O$_4$SiSn in P6$_3$mc, No. 186
functional: DFT-PBE
electron band mass: 0.48 mₑ

N$_2$NaTa in R-3m, No. 166, +4.5% biaxial strain parallel to (0001), zero out-of-plane strain
functional: DFT-r2SCAN
strain energy E$_s$: 72.61 meV per atom
average in-plane normal stress (+ tensile, − compressive): 19.79 GPa

BiLi$_2$NbO$_6$ in R-3, No. 148
functional: DFT-PBE
a-axis lattice constant: 5.267 Å
unit cell dimension c: 14.48 Å
D$_{calc}$: 5.896 g/cm^3
mean NN distance: 1.985 Å
shortest O–neighbor distance in the first coordination shell: 1.964 Å
longest O–neighbour distance in the first coordination sphere: 2.141 Å

NiGeSe2 in P4mm
functional: rVV10
remark: doubtful
electronic DOS in a window of about ±0.2 eV centered on the Fermi energy: 0.334 states/eV per atom

VTaO4 in I41md
functional: LAK
highest spin magnetic moment among all atomic sites: 1.840 Bohr magnetons

Bi$_2$S$_3$Sb$_2$Te$_3$ in Cm, No. 8
functional: PBE+D3(BJ)
V/N: 28.6 A^3/atom

GaIn$_5$N$_6$ in P-6m2, No. 187
functional: PET-OMat-S (machine-learned potential)
remark: without LO-TO splitting
highest-frequency Γ mode without LO–TO splitting: 528 cm^-1

SiO2 in I41/amd
functional: DFT-PBE
V/N: 8.8 A^3/atom
lab value: SiO2 (P3121): volume 12.58 Å³/atom (diffraction)

Fe2MnPd3Ni2 in Pmmm
functional: MACE-MPA-0 (machine-learned potential)
remark: not the ground state
K$_0$: 155 GPa

indium sesquioxide in P-3m1, No. 164
functional: DFT-r2SCAN
D$_{calc}$: 7.466 g/cm^3
mean NN distance: 2.156 Å
a-axis lattice constant: 3.420 Å
unit cell dimension c: 6.096 Å
shortest interatomic distance involving In: 2.083 Å
lab value: In2O3 (bixbyite, Ia-3): density 7.17 g/cm³ (theoretical (X-ray) density)

La$_2$S$_6$W in R-3, No. 148
functional: PET-OMAD-S (machine-learned potential)
remark: without LO-TO splitting
highest-frequency Γ mode without LO–TO splitting: 367 cm^-1

Co2ZrSi2 in I4/mmm, -2% biaxial strain in the (001) plane
functional: DFT-r2SCAN
calculated E$_{gap}$: 0.00 eV

Cd4SSeTe2 in No. 6
functional: DFT-r2SCAN
calculated E$_g$ (direct): 0.549 eV

LiF in Fm-3m, +1% biaxial strain in the (001) plane
functional: RPBE+D3
V/N: 8.5 A^3/atom
lab value: unstrained LiF (Fm-3m): volume 8.17 Å³/atom (diffraction)

MgGeO3 in R32, -1.6% biaxial strain in the (11-20) plane
functional: MACE-MPA-0 (machine-learned potential)
V/N: 9.8 A^3/atom
lab value: unstrained MgGeO3 (C2/c): volume 10.88 Å³/atom (293 K, diffraction)

ferrous bromide, freestanding sheet, biaxial in-plane strain ε = +1%
functional: DFT (LDA)
electronic DOS in a window of about ±0.2 eV centered on the Fermi energy: 0.919 states/eV per atom
spin polarization ratio near the Fermi energy: -100 %
highest spin magnetic moment among all atomic sites: 3.485 Bohr magnetons
strain energy E$_s$: 1.430 meV per atom
average in-plane stress (tensile positive): 0.566 N/m

Ga$_3$InN$_4$ in P-4m2, No. 115, under biaxial strain of -1.2% in the (001) plane
functional: DFT-PBEsol
calculated E$_{gap}$: 0.87 eV
lab value: Ga3InN4 (alloy, P63mc): band gap 2.55 eV (film, 105 nm, 295 K, optical transmission)

TaWCo6 in P4/mmm
functional: DFT-PBEsol
electronic DOS in a window of about ±0.2 eV centered on the Fermi energy: 0.928 states/eV per atom
G$_H$: 162.0 GPa
aggregate Young's modulus Y (VRH): 409.9 GPa
c$_{11}$: 449.6 GPa
c$_{12}$: 211.4 GPa
c$_{13}$: 211.7 GPa

Fe$_3$KO$_6$Rb$_2$ in P-1, No. 2
functional: PBE+U
V/N: 17.8 A^3/atom

IrNa$_4$O$_6$Ru in C2, No. 5, under uniaxial strain of +1.5% in the [100] direction, other dimensions fixed
functional: DFT-PBEsol
magnetization M: 0.25 Bohr magnetons per atom

VReS4, sheet
functional: DFT-r2SCAN
calculated E$_g$ (direct): 1.413 eV

N$_2$NbZr in P4/mmm, No. 123, under biaxial strain of +0.5% in the (001) plane
functional: DFT-PBE
V/N: 11.5 A^3/atom

VSe2 in P-3m1, on the lattice of SnSe2
functional: r2SCAN+rVV10
remark: doubtful
Fermi-surface average of v$_F$: 1.736 10⁵ m/s

GaN$_4$ScY$_2$ in R3m, No. 160
functional: MACE-MPA-0 (machine-learned potential)
remark: without LO-TO splitting
highest-frequency Γ mode without LO–TO splitting: 567 cm^-1